DFT results

Q: What does optB88-vdW give for Sc2InYN4 (R3m) (remark: doubtful: it includes the strain energy of another functional's geometry)?
A: The formation energy is -1.52 eV per atom.

Q: What does PBEsol+D3 give for Al$_6$PAs$_5$ (P$\bar{4}$m2, No. 115) (remark: doubtful: it includes the strain energy of another functional's geometry)?
A: The formation energy is -0.45 eV per atom.

Q: What does PET-OMat-S (machine-learned potential) give for ZrTiSi (I4/mmm, No. 139)?
A: The formation energy is -0.77 eV per atom.

Task: estimate the PET-OMat-S (machine-learned potential) result for Al$_4$P$_2$AsSb (P$\bar{4}$m2, No. 115).
Answer: formation energy -0.43 eV per atom

Q: What does rSCAN give for CsHBrI (Pm) (remark: doubtful: it includes the strain energy of another functional's geometry)?
A: The formation energy is -1.12 eV per atom.

Task: estimate the WC result for LuIn$_3$O$_4$F$_4$ (P1, No. 1) (remark: doubtful: it includes the strain energy of another functional's geometry).
Answer: formation energy -2.51 eV per atom

Q: What does DFT-PBEsol give for W$_2$P$_3$ (P$\bar{6}$m2, No. 187)?
A: The formation energy is -0.45 eV per atom.

Q: What does DFT-PBEsol give for SrCdSn (P6$_3$mc, No. 186)?
A: The formation energy is -0.58 eV per atom.

Q: What does DFT-PBEsol give for Hf$_3$PtAl$_3$Si$_2$ (P$\bar{6}$2m, No. 189)?
A: The formation energy is -0.75 eV per atom.

Q: What does DFT-PBEsol give for Cd4STe3 (Amm2)?
A: The formation energy is -0.42 eV per atom.

Task: estimate the DFT (r2SCAN) result for LaIr$_2$B$_2$C (I4/mmm, No. 139).
Answer: formation energy -0.66 eV per atom

Q: What does LAK give for TiSi$_5$C$_6$ (R3, No. 146) (remark: doubtful: it includes the strain energy of another functional's geometry)?
A: The formation energy is -0.23 eV per atom.

As measured, TiNi2Sn (Fm-3m) has a formation enthalpy of -187 kJ/mol (298 K, direct reaction calorimetry).
Q: What does RPA@PBEsol give for full-Heusler TiNi$_2$Sn (remark: doubtful: it includes the strain energy of another functional's geometry)?
A: The formation energy is -0.48 eV per atom.

Q: What does DFT (r2SCAN) give for LaPd$_2$Si (R$\bar{3}$m, No. 166)?
A: The formation energy is -0.87 eV per atom.

Q: What does r2SCAN+rVV10 give for CaPb2SnTe4 (P4/mmm)?
A: The formation energy is -0.78 eV per atom.

Q: What does DFT (LDA) give for Rb$_2$Na$_2$HgAs$_2$ (R$\bar{3}$m, No. 166)?
A: The formation energy is -0.43 eV per atom.

Q: What does DFT (r2SCAN) give for ScReNi$_4$ (F$\bar{4}$3m, No. 216)?
A: The formation energy is -0.13 eV per atom.

Task: estimate the N12 result for SrCaAuBi (F-43m).
Answer: formation energy -0.68 eV per atom

Task: estimate the DFT-PBEsol result for CdZn5S5Se (P3m1).
Answer: formation energy -0.75 eV per atom

Task: estimate the LAK result for MgYNO (P4/mmm, No. 123).
Answer: formation energy -2.27 eV per atom

Q: What does SCAN give for GeSSe (P$\bar{3}$m1, No. 164) (remark: doubtful: it includes the strain energy of another functional's geometry)?
A: The formation energy is -0.19 eV per atom.

Q: What does DFT-PBEsol give for MgGa$_2$GeN$_4$ (Pm, No. 6)?
A: The formation energy is -0.60 eV per atom.

Q: What does AM05 give for Ta$_4$Nb$_2$C$_3$ (P31m, No. 157)?
A: The formation energy is -0.62 eV per atom.

Q: What does DFT-PBEsol give for Ta$_2$VC$_2$Si (I4mm, No. 107)?
A: The formation energy is -0.35 eV per atom.

Q: What does DFT (r2SCAN) give for CaIr$_2$B$_2$ (Fddd, No. 70)?
A: The formation energy is -0.78 eV per atom.

Task: estimate the DFT-PBEsol result for BaCe$_2$Se$_3$ (P$\bar{3}$m1, No. 164).
Answer: formation energy -1.84 eV per atom

Task: estimate the DFT (LDA) result for ordered Sn$_{0.6}$Ge$_{0.2}$Si$_{0.2}$ (R3m, No. 160).
Answer: formation energy 0.09 eV per atom

Q: What does optB88-vdW give for Hf$_3$NiN (Cmcm, No. 63) (remark: doubtful: it includes the strain energy of another functional's geometry)?
A: The formation energy is -1.11 eV per atom.

Q: What does PBEsol+SOC give for TaNb$_2$Pt$_3$ (P4/mmm, No. 123) (remark: doubtful: it includes the strain energy of another functional's geometry)?
A: The formation energy is -0.63 eV per atom.

Q: What does PET-MAD-S 1.6 (machine-learned potential) give for ThSi2-type BaGe$_2$?
A: The formation energy is -0.59 eV per atom.

Q: What does SCAN+rVV10 give for In2Ga2AsP3 (C2)?
A: The formation energy is -0.36 eV per atom.

Task: estimate the RPA@r2SCAN result for ZnV$_2$O$_6$ (C2, No. 5) (remark: doubtful: it includes the strain energy of another functional's geometry).
Answer: formation energy -2.17 eV per atom